LiAuSn2 (P-3m1); PET-OMat-S (machine-learned potential); volume 23 Å³ per atom
A7 antimony, point defect Sn_{Sb}, biaxial ε∥ = +1.5% on (0001), doping level 1/32; r2SCAN (remark: doubtful: it includes the strain energy of another functional's geometry); substitution energy 0.1 eV
HfSeTe (P3m1), nanosheet, 2L; r2SCAN; density of states within about 0.2 eV of the Fermi level 0.137 states/eV per atom
WS2 (P63/mmc), sheet, 5 layers; PBE; calculated smallest direct gap 1.901 eV; vs measured: bulk WS2 (P63/mmc): smallest direct gap = 1.97 eV (spectroscopic ellipsometry)